CsCeCdS3 (space group #63) / r²SCAN+rVV10 / mean net atomic charge of Cs from Bader analysis: 0.83 e / mean net atomic charge of Ce from Bader analysis: 1.87 e / mean net atomic charge of Cd from Bader analysis: 0.78 e / mean net atomic charge of S from Bader analysis: -1.16 e
Ba2PtZn (space group #38) / r2SCAN meta-GGA / Fermi-level density of states: 0.67 per eV per atom
LaZnF5 (space group C2/c) / r2SCAN meta-GGA / elastic tensor component C11: 180 GPa / elastic tensor component C12: 41.0 GPa / elastic tensor component C13: 69.7 GPa / elastic tensor component C22: 115 GPa / elastic tensor component C23: 63.3 GPa / elastic tensor component C33: 109 GPa
C5H12BrNO (space group #11) / r²SCAN+rVV10 / 2p-projected electron count per C site in the occupied bands: 2.9 / centroid of the occupied C 2p PDOS (E_VBM = 0): -5.34 eV / 1s-projected electron count per H site in the occupied bands: 0.7 / centroid of the occupied H 1s PDOS (E_VBM = 0): -5.56 eV / 2p-projected electron count per O site in the occupied bands: 4.5 / centroid of the occupied O 2p PDOS (E_VBM = 0): -3.71 eV
Y4CI5 (space group C2/m) / r²SCAN+rVV10 / E_form: -1.32 eV/atom
Zr2NiZn3 (space group P63/mmc) / r2SCAN meta-GGA / perceptual lightness L*: 78 / a* coordinate in CIELAB color space: 3 / b* coordinate in CIELAB colour space: 3 / CIELAB chroma C*: 4
Sc3ZrTi2N6 (space group #12) / r2SCAN meta-GGA / zirconium electric field gradient (V_zz): 0.46 ×10²¹ V/m² / EFG asymmetry parameter η at the Zr site: 0.24 / Zr NQCC (absolute value): 1.98 MHz / frequency of the uppermost Zr NQR line: 0.587 MHz / titanium electric field gradient (V_zz): -0.58 ×10²¹ V/m² / EFG asymmetry parameter η at the Ti site: 0.19
Dy3Pd2Ga9 (space group #71) / r2SCAN meta-GGA (remark: metallic, and in good metals electrons carry most of the heat) / Pugh's ratio B/G: 1.95 / v_l: 4.33 km s⁻¹ / transverse elastic wave velocity v_t: 2.39 km s⁻¹ / average elastic wave velocity v_m: 2.66 km s⁻¹ / Debye temperature T_D: 304 K / κ_min: 0.74 W/m·K
La5GaBi2 (space group Pbam) / r²SCAN+rVV10 / elastic tensor component C11: 62.1 GPa / elastic tensor component C12: 28.0 GPa / elastic tensor component C13: 38.6 GPa / elastic tensor component C22: 68.7 GPa / elastic tensor component C23: 36.2 GPa / elastic tensor component C33: 71.8 GPa
C4H4N2NiO10V4 (space group #63) / r²SCAN+rVV10 / volume per atom: 11.0 Å^3/atom; vs observed: volume = 11.31 Å³/atom (273 K, diffraction)
Na3Tl3FeBr8 (space group #12) / r²SCAN+U+rVV10 shifted to the HSE06 gap / refractive index in the long-wavelength limit: 1.92 / electronic part of the relative permittivity (ε_el): 3.67 / real refractive index (589 nm): 1.98 / double refraction at long wavelengths: 0.099 / double refraction for 589 nm light: 0.115 / reciprocal dispersive power: 22
KHgCdF6 (space group #149) / r2SCAN meta-GGA / Hg–F nearest-neighbor distance: 2.19 angstrom / Cd–F nearest-neighbor distance: 2.22 angstrom / K–F nearest-neighbor distance: 2.67 angstrom